Simulation summary

zinc-blende cadmium selenide (F-43m, no. 216), ε_biax = -2% in the (110) plane by bond-order (force field) → atomic volume 27.1 Å3/atom; vs lab value: unstrained CdSe (P63mc): volume 28.05 Å³/atom (diffraction)
platinum digermanide (PtGe2) (Pnnm, no. 58), +2% (001) biaxial strain, out-of-plane dimension fixed by r²SCAN → lowest q = 0 optical phonon frequency ν_opt (minus sign if imaginary) 80.08 1/cm
Sn3Si3GeC3 (Cm) by r²SCAN → crystal density 5.370 g/cm^3, mean NN distance 2.088 Å, cell parameter a 20.14 Å, cell length b 3.404 Å, unit cell dimension c 5.112 Å, conventional unit-cell parameter β 104.3 deg
Sr2Au3Pb (R-3m, no. 166) by r2SCAN-L → DOS near EF (about ±0.2 eV) 0.459 states/eV per atom
LiCa2PSe (P4/mmm), -3% biaxial strain in the (001) plane by r²SCAN (remark: without LO-TO splitting) → maximum zone-center phonon frequency (no LO-TO splitting) 704 1/cm
MgZn4Se2Te3 (R3m), -1% uniaxial strain along [1-100] by HSE → lowest q = 0 optical phonon frequency ν_opt (minus sign if imaginary) 28.53 1/cm
BaIn2TeSe3 (C2, no. 5), ε_biax = -2% in the (100) plane by rev-vdW-DF2 → atomic volume 32.9 Å3/atom
WCo3Al2 (P4/mmm) by r²SCAN → DOS near EF (about ±0.4 eV) 0.461 states/eV per atom